Calculated properties

| compound | space group | system | method | remark | result | measured |
|---|---|---|---|---|---|---|
| rhombohedral perovskite potassium niobium oxide | - | (0001) biaxial strain, ε = -1% | SCAN | - | mean electron mass 0.74 electron masses | - |
| GeSi3 | Pmm2 | at 1 GPa | PBEsol | doubtful | mean electron mass 0.33 electron masses | - |
| B3P2As | Imm2 | - | PET-OMat-S+D3(BJ) (machine-learned potential) | without LO-TO splitting | top optical phonon 810 cm⁻¹ | - |
| scandium mononitride | P-6m2 | - | PBEsol | - | volume 11.4 Å³ per atom | ScN (Fm-3m): volume 11.46 Å³/atom (diffraction) |
| yttrium gallium nitride YGaN₂ | P3m1 | - | HSE06@PBE | - | calculated smallest direct gap 2.248 eV | - |
| magnesium scandium sulfide thiospinel | - | - | PBEsol | - | static permittivity 15.6 | - |
| manganese aluminum silicide Mn₆AlSi | Pm-3 | - | SevenNet-l3i5 (machine-learned potential) | - | shear modulus (Hill average) 103.5 GPa; Young's modulus (Hill average) 263.2 GPa; elastic constant C11 442.5 GPa; elastic constant C12 66.04 GPa; elastic constant C44 67.78 GPa; Poisson's ratio (Hill average) 0.271 | - |
| lanthanum palladium silicide LaPd₂Si₂ | I4/mmm | (001) biaxial strain, ε = +0.75% | CHGNet 0.3.0 (machine-learned potential) | - | energy relative to the unstrained cell 0.677 meV/atom; mean in-plane stress, positive in tension 0.721 GPa | - |
| cubic perovskite lead metastannate | - | - | PBEsol | - | calculated smallest direct gap 2.596 eV | PbSnO3 (Fd-3m): band gap 2.8 eV (powder, UV-vis diffuse reflectance) |
| LiO₄I | I4₁/a | - | PBEsol | doubtful: the cell is unstable against strain in DFT | elastic constant C11 35.78 GPa; elastic constant C12 73.08 GPa; elastic constant C13 26.83 GPa; elastic constant C33 40.14 GPa; elastic constant C44 10.35 GPa | - |
| PbCaHf2O6 | P4/mmm | - | MACE-MPA-0+D3(BJ) (machine-learned potential) | - | energy of formation -3.12 eV per atom | - |
| Ag₂NiSn intermetallic | Pmn2₁ | - | PET-OMat-S (machine-learned potential) | - | volume 17.0 Å³ per atom | - |